aluminium nitride (P42/mnm, no. 136) | PBEsol | volume 10.9 Å³ per atom [experiment: AlN (P63mc): volume = 10.43 Å³/atom (diffraction)]
B19 TiAu, ε_biax = -2% in the (100) plane | EAM (force field) | volume 17.5 Å³ per atom [experiment: unstrained TiAu (Pm-3m): volume = 17.23 Å³/atom (diffraction)]